GFN1-xTB (tight binding) run on Ge3Si (space group P63mc) finished: calculated electronic band gap = 0.30 eV
vdW-DF-cx run on indium gallium oxide InGaO3 (space group R3c) finished: calculated electronic band gap = 1.68 eV; vs measured: InGaO3 (β-Ga2O3 type, C2/m): band gap 3.3 eV (approximate)
HSEsol run on calcium titanium tin oxide Ca3Ti2SnO9 (space group Cm) finished: calculated electronic band gap = 4.44 eV
revPBE run on zirconium ruthenium phosphide (ZrRuP) (space group P-62m), on the lattice of TiRuP finished: calculated electronic band gap = 0.00 eV; vs measured: unstrained ZrRuP (hexagonal ZrRuSi type (ordered Fe2P), P-62m): band gap 0 eV (a metal, no gap)
r²SCAN+D3(BJ) run on GeP, sheet finished: calculated electronic band gap = 1.97 eV
LDA run on alpha-trizinc diphosphide (space group P4_2/nmc), +2% biaxial strain in the (001) plane, other dimensions held finished: calculated electronic band gap = 0.22 eV; vs measured: unstrained Zn3P2 (P42/nmc): band gap 1.5 eV
GGA-PBE run on indium gallium sulfide In5GaS6, nanosheet finished: calculated electronic band gap = 2.01 eV
GW (G₀W₀@LDA) run on half-Heusler TaFeSb finished: calculated electronic band gap = 0.78 eV; vs measured: band gap 0.53 eV (room-temperature FTIR reflectance)
GGA-PBEsol run on ScNi6C2Te2 (space group Pm), -1.2% biaxial strain in the (100) plane finished: calculated electronic band gap = 0.00 eV
MS2 run on rock-salt tantalum monocarbide, +2.25% biaxial strain in the (110) plane finished: calculated electronic band gap = 0.00 eV
GGA-PBEsol run on Y3FeB7 (space group Cmcm) finished: calculated electronic band gap = 0.00 eV
HSE run on lithium copper antimonide Li2CuSb (space group F-43m) finished: calculated electronic band gap = 1.03 eV
HSE run on lanthanum scandium oxide (LaScO3) (space group P3m1), on the lattice of LaYO3 finished: calculated electronic band gap = 4.89 eV; vs measured: unstrained LaScO3 (Pnma): band gap 6.0 eV (onset of optical conductivity)
r²SCAN run on Ge2 Si6 Ta1 Ti2 Zr1 (space group C2) finished: calculated electronic band gap = 0.00 eV
r²SCAN run on LiAg3Pd2H4 (space group Amm2) finished: calculated electronic band gap = 0.00 eV
HSE06@PBE run on beta-YDS (space group C2/m), +1.5% biaxial strain in the (100) plane finished: calculated electronic band gap = 6.66 eV
HSEsol run on cubic perovskite potassium trifluoronickelate finished: calculated electronic band gap = 6.04 eV; vs measured: band gap 6.2 eV (cubic perovskite, approximate value)
MS2 run on gallium aluminum arsenide Ga3AlAs4 (space group Amm2) finished: calculated electronic band gap = 1.09 eV; vs measured: Ga0.75Al0.25As (alloy, F-43m): band gap 1.81 eV (film, 300 K, direct, reflectivity)
HSE run on lead strontium titanium oxide PbSrTi2O6 (space group P4/mmm), on the lattice of BaSrTi2O6 finished: calculated electronic band gap = 3.14 eV; vs measured: Pb0.5Sr0.5TiO3 (alloy): optical gap 3.55 eV (film)
GGA-PBE run on Ti2TaWCo8 (space group R3m), +2% biaxial strain in the (0001) plane, other dimensions held finished: calculated electronic band gap = 0.00 eV
HSE06@PBE run on indium aluminum arsenide InAl2As3 (space group C222), -0.8% uniaxial strain along [010] finished: calculated electronic band gap = 1.84 eV
GGA-PBEsol run on Al8 As5 P3 (space group P2) finished: calculated electronic band gap = 1.27 eV
HSE06@PBE run on C8 Si7 Sn1 (space group Cm), +1.5% shear strain between [001] and [010] finished: calculated electronic band gap = 2.46 eV
LAK run on elemental bismuth (Bi) (space group P6_3/mmc) finished: calculated electronic band gap = 0.00 eV; vs measured: Bi (phase not stated): band gap 0.8 eV (monolayer, planar honeycomb bonded to SiC(0001), topologically nontrivial gap)